DFT-LDA predicts that a sheet of SbInSeTe2 (R3m) (thickness of 2 layers) (remark: doubtful) has an electron affinity of 4.5 eV.

HSE06 hybrid DFT predicts that the (010) surface of In2Ga2STe5 (Cm) (8.3 Å film) has an electron affinity of 3.8 eV.

DFT (PBEsol) predicts that a (001) slab of indium(I) tetraiodoindate(III) (Pnna) (5.5 Å thick film) has an electron affinity of 3.9 eV.

r2SCAN+SOC predicts that Ga2PAs(010) surface (P2_1/m) (17.6 Å thick film) has an electron affinity of 4.2 eV.

r2SCAN meta-GGA gives the (001) surface of FeAl3 (P42/mnm) (15.7 Å film) an electron affinity of 3.8 eV.

HISS gives CsCaSbBr6(11-20) surface (P312) (14.7 Å thick film) an electron affinity of 3.2 eV.

DFT-LDA gives HgZn2S2Se(11-20) surface (P3m1) (9.9 Å thick film) an electron affinity of 4.7 eV.

r2SCAN meta-GGA gives Cd3Hg2S2Te3(010) surface (Cm) (4.4 Å thick film) an electron affinity of 3.7 eV.

HISS+SOC predicts that ScAgTe2(10-10) surface (P-3m1) (10.8 Å thick film) has an electron affinity of 4.3 eV.

r2SCAN+rVV10 gives vanadium(III) nitride(110) surface (I4_1md) (7.5 Å thick film) an electron affinity of 3.1 eV.

sX-LDA gives Cs2AuBr7(100) surface (I4/mmm) (15.9 Å thick film) an electron affinity of 5.5 eV.

HSE06 hybrid DFT predicts that La2NiZnO6(11-20) surface (R-3) (11.0 Å thick film) has an electron affinity of 5.3 eV.

DFT (PBEsol) gives CdZn4S2Se3(100) surface (Imm2) (5.9 Å thick film) an electron affinity of 3.8 eV.

HSEsol+SOC gives the (010) surface of Cs2PdTe2 (Immm) (16.4 Å film) an electron affinity of 3.2 eV.

SOGGA gives Ba3SiI2(010) surface (Fddd) (10.4 Å thick film) an electron affinity of 2.3 eV.

DFT (PBEsol) predicts that a sheet of TaGaOCl4 has an electron affinity of 5.0 eV.

DFT (PBEsol) gives cadmium(II) telluride(110) surface (Pbca) (9.0 Å thick film) an electron affinity of 4.2 eV. Experimentally, CdTe (F-43m) has an electron affinity of 4.28 eV.

HSE06 hybrid DFT gives a sheet of InNbO3 (R-3) (1 layer) an electron affinity of 2.9 eV.

r2SCAN+D3(BJ)-ATM predicts that a sheet of InSe3 (P1) (thickness of 2 layers) (remark: doubtful) has an electron affinity of 4.1 eV.

r2SCAN meta-GGA predicts that Hg2ZnSTe2(100) surface (I-4m2) (6.5 Å thick film) has an electron affinity of 4.2 eV.

DFT (PBEsol) gives the (001) surface of EuMoO4 (I41/a) (8.6 Å film) an electron affinity of 3.7 eV.

DFT-LDA predicts that MgHgSe2(010) surface (Cm) (8.6 Å thick film) has an electron affinity of 4.5 eV.

HSE12 predicts that the (11-20) surface of CaLaPTe (R3m) (6.5 Å film) has an electron affinity of 2.7 eV.

HSE06 hybrid DFT predicts that the (010) surface of SrSiO3 (Pna21) (11.3 Å film) has an electron affinity of 1.2 eV.

optB88-vdW predicts that tetragonal yttrium oxide chloride(100) surface (P4/nmm) (9.7 Å thick film) has an electron affinity of 1.6 eV.

r2SCAN meta-GGA gives In4GaP3As2(100) surface (Imm2) (4.1 Å thick film) an electron affinity of 3.6 eV.

HSE06 hybrid DFT predicts that In3NAsSb(010) surface (Cm) (4.1 Å thick film) has an electron affinity of 3.3 eV.

HSE06 hybrid DFT predicts that ScPb2BiO6(010) surface (P2_1/c) (8.8 Å thick film) has an electron affinity of 4.2 eV.

DFT (PBEsol) gives Na2TiO3(001) surface (C2/c) (7.5 Å thick film) an electron affinity of 1.6 eV.

r2SCAN meta-GGA gives Cd2SeTe(010) surface (Pmc2_1) (7.7 Å thick film) an electron affinity of 4.1 eV.

mBEEF gives a sheet of PtPd3Se8 (C2/m) (layer number N = 1) an electron affinity of 5.0 eV.

DFT-LDA predicts that Cu2AlBS4(100) surface (I-4) (12.7 Å thick film) (remark: doubtful: the cells may differ in a second way, such as a distortion that only some of them made, so their differences needn't come from the stated change) has an electron affinity of 5.0 eV.